beta-pyrochlore W2CsO6, biaxial ε∥ = -3%, (001) plane; DFT (PBEsol); cell volume per atom 14.8 Å³/atom
CrPtO2 in R-3m, No. 166; DFT (r2SCAN) (remark: not the ground state); largest atomic spin magnetic moment 2.884 Bohr magnetons
FeCuMgF6 in P321, No. 150; PBE+U; cell volume per atom 12.0 Å³/atom
lanthanum dititanate pyrochlore, biaxial ε∥ = +3%, (110) plane; HSEsol; calculated VBM–CBM gap 4.16 eV; vs measured: La2Ti2O7 (P21): optical gap 4.05 eV (from a Tauc plot, at an unstated temperature, by diffuse reflectance, on a powder)
NiCoO4 in R-3m, No. 166, -4.5% strain along the [11-20] axis, no transverse cell relaxation; PBE+D3(BJ); calculated VBM–CBM gap 0.00 eV
potassium metaniobate in P4mm, No. 99, +1.6% strain applied along the [100] axis; CHGNet 0.3.0+D3(BJ) (machine-learned potential); cell volume per atom 13.4 Å³/atom; vs measured: unstrained KNbO3 (P4mm): volume 12.98 Å³/atom (diffraction)
Sn2ZrGeS4Se4 in C2; PBEsol0; calculated smallest direct gap 2.984 eV
Pt3Ru3Ce2B4 in P6/mmm, No. 191; DFT (PBEsol) (remark: doubtful); average DOS within approximately ±0.4 eV of the Fermi level 0.969 states/eV per atom; spin polarisation near the Fermi level 21.02 %; largest atomic spin magnetic moment 0.340 Bohr magnetons
B2 FeCo in Pm-3m, No. 221; DFT (PBE); formation energy from the elements -0.06 eV per atom
Ti2MnO4 spinel; SCAN; average DOS within approximately ±0.4 eV of the Fermi level 0.458 states/eV per atom; spin polarisation near the Fermi level -80.71 %; largest atomic spin magnetic moment 4.334 Bohr magnetons
Na2HCl in R-3m, No. 166, +3% biaxial (0001) strain at constant perpendicular cell length; HSE06@PBE; calculated smallest direct gap 4.980 eV
Pd5CuP2As2 in Fmm2, No. 42, biaxial ε∥ = +2.4%, (010) plane; DFT (PBEsol); longest Cu bond length in the first coordination shell 3.085 Å; strain along the (010) plane normal -3.585 %